[PBEsol] tetragonal NaMoIn2F6 (#123), P4/mmm ordered phase, 67% dissimilar pairs: magnetic moment = 0.3 μB/atom
[BEEF-vdW] tetragonal CrFe2Ru (#99) (remark: not the ground state): magnetic moment = 1.2 μB/atom
[r2SCAN] orthorhombic Ti6Co5Cu (#71): magnetic moment = 0.3 μB/atom
[r2SCAN+rVV10] tetragonal Ba2FeTaO6 (#123), -0.8% biaxial strain parallel to (001) (remark: not the ground state): magnetic moment = 0.5 μB/atom
[MS-B86bl] cubic MnCuZn6 (#225) (remark: not the ground state): magnetic moment = 0.4 μB/atom
[HSE06] MnCo2Ge (Fm-3m): magnetic moment = 1.3 μB/atom [lab value: saturation moment per atom 1.28 μB (L21, spontaneous magnetisation at 4.2 or 5 K)]
[HISS] monoclinic MnSnSe4 (#10), ↑↑ spin arrangement: magnetic moment = 0.5 μB/atom
[r2SCAN] hexagonal TaCr2AlC2 (#194): magnetic moment = 0.6 μB/atom
[rev-vdW-DF2] CuS2C2O6F6 (P-1), -1.5% uniaxial strain along [010], other dimensions held: magnetic moment = 0.1 μB/atom
[r2SCAN+D4] CuCl2, ultrathin sheet, uniaxial strain of +2.4% in the sheet plane, transverse to the shortest primitive vector, no Poisson relaxation: magnetic moment = 0.3 μB/atom
[r2SCAN+rVV10] ScIrCoGe (F-43m), on the lattice of ScIrCoSn: magnetic moment = 0.3 μB/atom
[r2SCAN] Fe3Ni7 (C2/m), +1.5% biaxial strain in the (001) plane: magnetic moment = 1.4 μB/atom [lab value: unstrained Fe0.3Ni0.7 (alloy, Fm-3m): saturation moment per atom 1.26 μB (magnetisation)]
[PBEsol] tetragonal PbMn4Se2Te3 (#119), fixed PbCd4Se2Te3 cell: magnetic moment = 2.0 μB/atom
[HSE06] rhombohedral LiLa2FeO6 (#148) (remark: not the ground state): magnetic moment = 0.3 μB/atom
[HSE06] trigonal TlRuCrO6 (#149) (remark: doubtful): magnetic moment = 0.1 μB/atom
[LDA] triclinic BaAg2VTeS2Se (#1), fixed BaAg2HfTeS2Se cell: magnetic moment = 0.1 μB/atom
[PBEsol] Pd3Co (P63/mmc), +0.75% biaxial strain in the (0001) plane: magnetic moment = 0.8 μB/atom [lab value: unstrained Pd3Co (alloy, Fm-3m): saturation moment per atom 0.85 μB (magnetic induction)]
[HSE06] rhombohedral Fe2Co2Pd3 (#160): magnetic moment = 1.6 μB/atom
[PBEsol] orthorhombic Pt7Ni5 (#25), -2% biaxial strain parallel to (010): magnetic moment = 0.4 μB/atom
[PBEsol+D3(BJ)] tetragonal C4H12Br2CuN20 (#104), fixed C4H12Cl2CuN20 cell: magnetic moment = 0.0 μB/atom
[HISS] orthorhombic Mo2TiVO8 (#65) (remark: not the ground state): magnetic moment = 0.2 μB/atom
[r2SCAN+SOC] tetragonal PrTiGe (#129) (remark: doubtful): magnetic moment = 1.3 μB/atom
[r2SCAN] orthorhombic MoFeIr2 (#47) (remark: not the ground state): magnetic moment = 0.7 μB/atom
[r2SCAN] cubic Cr4AgZnO8 (#216): magnetic moment = 0.8 μB/atom